Calculated properties

β-trilithium antimonide, under uniaxial strain of +0.5% in the [111] direction | PET-MAD-S 1.6 (machine-learned potential) | cell volume per atom 18 A^3/atom [experiment: unstrained Li3Sb (Fm-3m): volume 17.75 Å³/atom (diffraction)]
cuprite (red copper oxide), at 8 GPa | DFT-LDA | electron band mass 0.87 mₑ [experiment: Cu2O (Pn-3m) at ambient pressure: electron mass 1 m_e]
antifluorite dirubidium sulfide (space group Fm-3m), at 6 GPa | GW (G0W0@PBE) | computed min. direct gap 4.744 eV
lutecium (space group P6_3/mmc) | r2SCAN+rVV10 | cell volume per atom 29 A^3/atom [experiment: volume 29.69 Å³/atom (diffraction)]